PBE0 run on AlFeBi2O6 (R3, No. 146) finished: maximum spin magnetic moment on a single atom = 4.195 μ_B
PBE+U run on Eu2Co2In (P4/mbm) finished: maximum spin magnetic moment on a single atom = 6.790 μ_B
r²SCAN run on WNiPb2O6 (Fm-3m, No. 225) finished: maximum spin magnetic moment on a single atom = 1.700 μ_B
HSE06 run on ordered MnS0.5Se0.5 (C2/m, No. 12), -0.8% uniaxial strain along [001] finished: maximum spin magnetic moment on a single atom = 4.383 μ_B
GGA-PBEsol run on CrCoO4 (Pnma, No. 62), +4.5% shear strain between [001] and [100] finished: maximum spin magnetic moment on a single atom = 0.639 μ_B, strain energy = 3.738 meV per atom, tangential stress = 2.584 GPa
PBE+U run on LiCo2Ga3O8 (Pmna) finished: maximum spin magnetic moment on a single atom = 0.000 μ_B
GGA-PBE run on SrCr2Al9 (P6/mmm) finished: maximum spin magnetic moment on a single atom = 0.000 μ_B
rev-vdW-DF2 run on rhombohedral CrBr3, -1% uniaxial strain along [1-100] finished: maximum spin magnetic moment on a single atom = 2.902 μ_B, strain energy = 0.495 meV per atom, longitudinal stress in uniaxial tension (+) or compression (−) = -0.556 GPa [experimental value: unstrained CrBr3 (rhombohedral layered, R-3): ordered moment 2.74 μB (for Cr, 6 K, neutron powder diffraction)]
PBE+U run on V2BaO4 (Pca2_1, No. 29) finished: maximum spin magnetic moment on a single atom = 1.670 μ_B
PBE+U run on V2BaO6 (C222, No. 21) finished: maximum spin magnetic moment on a single atom = 0.000 μ_B
PBE+U run on Zn2MnRb3F9 (P6_3/mmc, No. 194) finished: maximum spin magnetic moment on a single atom = 4.670 μ_B
LDA run on NiCo2Fe (P4/mmm, No. 123) finished: maximum spin magnetic moment on a single atom = 2.392 μ_B